Calculations on Nb2CoZn in #123 with r²SCAN+rVV10 yield an atomic volume of 14.7 Å³ per atom.
Calculations on Fe4Ir2GaSi in #115 with optB86b-vdW yield a magnetization M of 1.19 Bohr magnetons per atom.
Calculations on FePt3Ni12 in P4/mmm (at 2 GPa) with r2SCAN yield a density of electronic states g(E) within roughly 0.4 eV on either side of the Fermi level of 1.015 states/eV per atom, a spin polarization near the Fermi level of -68.23 % and a maximum local spin moment of 3.126 μB.
With PBEsol, we obtain for Ni2SiO4 in Fd-3m (-1.5% uniaxial strain along [111], other dimensions held) a maximum local spin moment of 1.551 μB, a strain energy per atom of 2.443 meV per atom and a uniaxial stress (tension positive) of -5.181 GPa. In the lab, unstrained Ni2SiO4 (Pnma) shows an ordered moment of 2.08 μB (for Ni, 2 K, neutron powder diffraction).